Simulation summary

Ni2In-type dicobalt germanide, at 6 GPa; PET-MAD-S 1.6 (machine-learned potential); mean atomic volume 11 Å³ per atom
ordered Ta0.5Nb0.5P (space group Imm2, #44); DFT-HSE06 (remark: doubtful: the step to a band edge, which was taken from another method's bands, may not hold here); calculated bandgap energy 0.0 eV
matlockite-type yttrium oxide chloride, +3% biaxial strain in the (110) plane; PET-OMat-S+D3(BJ) (machine-learned potential); energy relative to the unstrained structure 14.43 meV atom⁻¹; average in-plane stress (tensile positive) 4.310 GPa
NiMo3B3 (space group Cmcm, #63); DFT-PBE; lattice constant a 3.189 Å; unit cell dimension b 8.441 Å; c-axis lattice parameter 10.77 Å
ZnSnO2 (space group P4mm, #99), at 1.5 GPa; rVV10; m_e* 0.51 m₀
SnPtBi2O6 (space group R-3, #148); SevenNet-0 (machine-learned potential); mean atomic volume 14 Å³ per atom
WCu2S2Se2 (space group P2, #3), +4.5% uniaxial strain along [010]; GLLB-SC; calculated bandgap energy 1.6 eV
wurtzite beryllium monoxide (space group P6_3mc, #186), -1.5% uniaxial strain along [0001]; DFT-PBEsol; energy relative to the unstrained structure 2.298 meV atom⁻¹; σ (uniaxial, tension positive) -6.762 GPa
Ag6Mo (space group Fm-3m, #225), -1% uniaxial strain along [111]; MACE-MPA-0 (machine-learned potential); mean atomic volume 20 Å³ per atom
Na3As-type trirubidium antimonide; GLLB-SC (remark: doubtful); hole effective mass (harmonic mean over directions) 1.726 m₀
SnZnS2 (space group P-6m2, #187); HSE06@PBE; calculated bandgap energy 1.3 eV
PdPtFe2 (space group Cmmm, #65), at 4 GPa; PET-OMat-S (machine-learned potential); mean atomic volume 13 Å³ per atom
silicon(IV) oxide (space group C2/c, #15), +1.6% biaxial strain in the (010) plane, other dimensions held; non-SCC DFTB (tight binding); energy relative to the unstrained structure 2.337 meV atom⁻¹; average in-plane stress (tensile positive) 1.677 GPa
cubic CaTiO3 (space group Pm-3m), at 12 GPa; DFT (LDA); calculated bandgap energy 1.9 eV; vs experimental value: CaTiO3 (Pnma) at ambient pressure: band gap 3.4 eV (single crystal)
Cu4CsAs3 (space group P4/mmm, #123); PET-OMat-S (machine-learned potential); mean atomic volume 21 Å³ per atom
AlGa2InAs4 (space group P-4m2, #115); DFT-r2SCAN; softest optical mode frequency at q = 0 (negative if unstable) 53.65 cm-1
FeCoMn2Ge2 (space group P-6m2, #187); DFT-PBE; density of electronic states g(E) within roughly 0.2 eV on either side of the Fermi level 0.728 states/eV per atom; spin polarisation of the electronic states near the Fermi level 1.93 %; largest single-site spin moment (m_max) 2.318 Bohr magnetons
AgCd (space group Pm-3m, #221); DFT-PBE; mean atomic volume 19 Å³ per atom; vs experimental value: volume 18.46 Å³/atom (diffraction)
InSc5N6 (space group Cm); DFT-PBEsol; hole effective mass (harmonic mean over directions) 0.432 m₀
WSSe (space group P-6m2, #187), -2% biaxial strain in the (0001) plane; PBE+D3(BJ); ε(0) 13
BiCuPCl (space group P3m1, #156); PBE+D3(BJ); hole effective mass (harmonic mean over directions) 0.822 m₀
bismuth cuprate (space group I4/mmm, #139); PBE+D3(BJ); calculated bandgap energy 0.0 eV; vs experimental value: Bi2CuO4 (P4/ncc): optical gap 1.76 eV (UV-vis absorption edge)
Cu5Ca (space group P6/mmm, #191), +1.5% biaxial strain in the (0001) plane, other dimensions held; DFT-r2SCAN; mean nearest-neighbour distance 2.568 Å; shortest Ca–X distance (X in the first shell) 2.971 Å; maximum first-shell Ca–neighbour separation r_max 3.256 Å
hexagonal ReB2 (space group P63/mmc), +2% uniaxial strain along [1-100]; PET-OMat-S (machine-learned potential); mean atomic volume 9 Å³ per atom; vs experimental value: unstrained ReB2 (P63/mmc): volume 9.08 Å³/atom (diffraction)